Computed values

Ba2V3O9 (P21, No. 4), +1.5% strain applied along the [001] axis by PBEsol → volume per atom 14.8 Å^3/atom [experimental value: unstrained Ba2V3O9 (P21): volume 14.70 Å³/atom (diffraction)]
MgAgPdAu (Pmmm, No. 47) by rMS-RPBEl → heat of formation -0.48 eV per atom
Ba4SrO5 (I4/m) by r²SCAN (remark: doubtful) → conduction-band effective mass 0.52 m_0
CsReCl6 (R-3, No. 148) by r²SCAN → heat of formation -1.25 eV per atom
Mg2La2Cu2Si3Ge (C2, No. 5) by r²SCAN (remark: without LO-TO splitting) → highest optical phonon frequency at Γ 401 cm⁻¹
LaNi (R-3m, No. 166) by HSE06 (remark: without LO-TO splitting) → highest optical phonon frequency at Γ 236 cm⁻¹
Pt5GaP (P4/mmm, No. 123), uniaxially strained by -4.5% along [110], zero transverse strain by rMS-RPBEl → electronic DOS in a window of about ±0.2 eV centered on the Fermi energy 0.184 states/eV per atom, strain-induced change in total energy 46.89 meV/atom, uniaxial stress (+ tensile, − compressive) -24.15 GPa
NbCoGa2 (P4/mmm, No. 123), -2% strain applied along the [100] axis by HSE12s (remark: doubtful) → volume per atom 14.9 Å^3/atom
NaLi2O3 (R32, No. 155) by AM05 → conduction-band effective mass 0.72 m_0
Ta2PtPd (Amm2, No. 38) by EAM (force field) → volume per atom 17.1 Å^3/atom
Sr2ZnN2 (C2/m) by r2SCAN+D3(BJ) → volume per atom 18.7 Å^3/atom [experimental value: Sr2ZnN2 (I4/mmm): volume 19.24 Å³/atom (diffraction)]
LuAgOSe (P4/nmm) by WC → calculated direct band gap 0.726 eV
Cs2YbCl4 (I4/mmm) by HSE06 → volume per atom 37.1 Å^3/atom
RuWO4 (I41md) by LDA → heat of formation -2.12 eV per atom
Y2Ni2CSi2 (C2/m, No. 12), under 1.5 GPa pressure by HSE06 → volume per atom 15.2 Å^3/atom
TiIrPt2 (P4/mmm, No. 123) by rMS-RPBEl → heat of formation -0.87 eV per atom
Ba3Bi2O5Se (P4/mmm, No. 123) by rMGGAC → hole eff. mass (directional harmonic avg.) 0.209 m_0
CoBi2O6 (P-31m) by HSE06 (remark: doubtful) → calculated E_g 1.03 eV
YZrAg2 (Amm2, No. 38) by PET-MAD-S 1.6 (machine-learned potential) → incompressibility 81 GPa
MgPd2Ga (P4/mmm, No. 123) by PBEsol → calculated E_g 0.00 eV
Ag2CdSiSe4 (I-42m, No. 121), -0.5% strain applied along the [001] axis by HSE06 → lattice parameter a 5.853 Å, unit-cell edge length c 12.10 Å, calculated density 5.385 g/cc, average distance from each atom to its closest neighbor 2.431 Å, minimum first-shell coordination distance d_min of Se 2.290 Å, longest center-to-vertex distance in the Se coordination polyhedron 2.693 Å
Pt2ZnAl (P4/mmm, No. 123) by HSE06 → calculated E_g 0.00 eV
MgCd2ZnSe4 (Pm, No. 6) by optB88-vdW → volume per atom 27.2 Å^3/atom
MgPd2As (Fm-3m, No. 225) by WC → elastic tensor component C44 49.00 GPa, polycrystalline Poisson's ratio ν (Hill average) 0.388, polycrystalline longitudinal sound velocity 4.390 km s⁻¹, shear sound speed (polycrystalline) 1.877 km s⁻¹, Debye temperature from elastic constants 252.4 K